With HSE06@PBE, we obtain for Ba1 O6 Sn1 Sr1 Zr1 in No. 216 (+2.4% isotropic strain within the (001) plane) a calculated direct band gap of 5.708 eV.
Calculations on Al3 N4 Sc1 in No. 8 with B3LYP yield a calculated direct band gap of 5.661 eV.
Calculations on Lu1 Mg8 Rb2 Sb8 Y1 in No. 12 with PBEsol yield a calculated direct band gap of 0.416 eV.
With HSE06, we obtain for I6 K1 Pb2 Tl1 in No. 123 (constrained to the CsKPb$_2$I$_6$ lattice) a calculated direct band gap of 1.972 eV.
Calculations on Al1 Ga1 In1 O6 Sc1 in No. 8 with PBE yield a calculated direct band gap of 2.474 eV.
With HSE06, we obtain for Ta2O5 in Cmmm a calculated direct band gap of 4.159 eV. Measurements on Ta2O5 (Amm2) find a band gap of 4.0 eV (powder, diffuse reflectance).
With HSE06, we obtain for C1 In2 S1 in No. 156 (+2% isotropic strain within the (0001) plane) a calculated direct band gap of 0.442 eV.
Calculations on Ge1 Hf2 O8 Si1 in No. 35 with LDA yield a calculated direct band gap of 2.700 eV.
Calculations on Al1 As1 B2 P2 in No. 156 with HSE06@PBE yield a calculated direct band gap of 2.364 eV.
Calculations on a sheet of As4 Br1 Cl1 I2 Se4 (uniaxial ε = +1.5% along the shortest lattice translation) with PBE yield a calculated direct band gap of 1.370 eV.
With HSE06@PBE, we obtain for LiBaF3 in Pm-3m (+4.5% shear strain between [110] and [001]) a calculated direct band gap of 8.784 eV. Experiment gives unstrained LiBaF3 (Pm-3m) an optical gap of 10.08 eV (single crystal, VUV absorption edge).
With HSE06@PBE, we obtain for Sr2ZrHfO6 in Amm2 (at 4 GPa) a calculated direct band gap of 5.737 eV.
With PBEsol, we obtain for Hf1 O8 Si2 Zr1 in No. 8 a calculated direct band gap of 4.519 eV.
With HSE06@PBE, we obtain for Hf3 S8 Zr1 in No. 115 a calculated direct band gap of 1.724 eV.
With PBEsol, we obtain for O8 Si3 Ti1 in No. 65 (-1.6% isotropic strain within the (100) plane) a calculated direct band gap of 1.857 eV.
Calculations on 1T-hafnium disulfide with r2SCAN+rVV10 yield a calculated direct band gap of 2.204 eV.
Calculations on cesium bromide in No. 225 (constrained to the RbBr lattice) with AM05 yield a calculated direct band gap of 4.786 eV. In experiments on unstrained CsBr (Pm-3m), the band gap is 7.3 eV.
Calculations on InAlO3 in R32 with HSEsol yield a calculated direct band gap of 4.151 eV.
Calculations on Al3 As2 Sb1 in No. 119 with PBE yield a calculated direct band gap of 1.180 eV.
Calculations on rock-salt CaO in Fm-3m with LDA yield a calculated direct band gap of 3.866 eV. Measurements on CaO (Fm-3m) find a smallest direct gap of 6.88 eV (NaCl structure, 2 K, at X).
Calculations on magnesium orthostannate in No. 227 (constrained to the Mg$_2$GeO$_4$ lattice) with vdW-DF-C09 yield a calculated direct band gap of 2.394 eV.
With HSE06, we obtain for Mn1 S3 Sb1 in No. 148 a calculated direct band gap of 1.035 eV and a largest local magnetic moment (spin contribution) of 3.408 μ_B.
Calculations on Hg4SSeTe2 in P3m1 (lattice fixed to that of Cd4SSeTe2) with B3LYP (remark: doubtful: the k-mesh, or the interpolation on it, may be too coarse) yield a calculated direct band gap of 0.410 eV.
Calculations on KLiNb2O6 in R3 with PBEsol0 yield a calculated direct band gap of 4.832 eV.
With r2SCAN+D3(BJ), we obtain for Bi2 Sb4 Se1 Te8 in No. 8 (+3% isotropic strain within the (100) plane) a calculated direct band gap of 0.457 eV.
Calculations on Ag1 Au1 Li2 O4 Pd2 in No. 25 with PBE yield a calculated direct band gap of 0.609 eV.
With r2SCAN, we obtain for Sc2YN3 in P-3m1 a calculated direct band gap of 1.136 eV.
Calculations on Ba1 I1 P1 in No. 9 (+2.4% isotropic strain within the (100) plane) with PBE (remark: doubtful: the gap is so narrow that the bands may be crossed or inverted) yield a calculated direct band gap of 0.243 eV.
Calculations on alpha-germanium nitride (-2% isotropic strain within the (0001) plane) with HSE06@PBE yield a calculated direct band gap of 4.198 eV.
Calculations on CsSnF3 in Pm-3m with HSE06 yield a calculated direct band gap of 2.280 eV.
With HSE06@PBE, we obtain for willemite-II silicon nitride in No. 220 ([111] axis strained uniaxially by -0.75%) a calculated direct band gap of 5.672 eV. Experiment gives unstrained Si3N4 (cubic spinel, Fd-3m) a band gap of 4.8 eV (powder, soft X-ray absorption and emission spectroscopy).
Calculations on Al1 Ga4 N6 Sc1 in No. 8 ([001] axis strained uniaxially by -3.6%) with PBEsol0 yield a calculated direct band gap of 4.377 eV.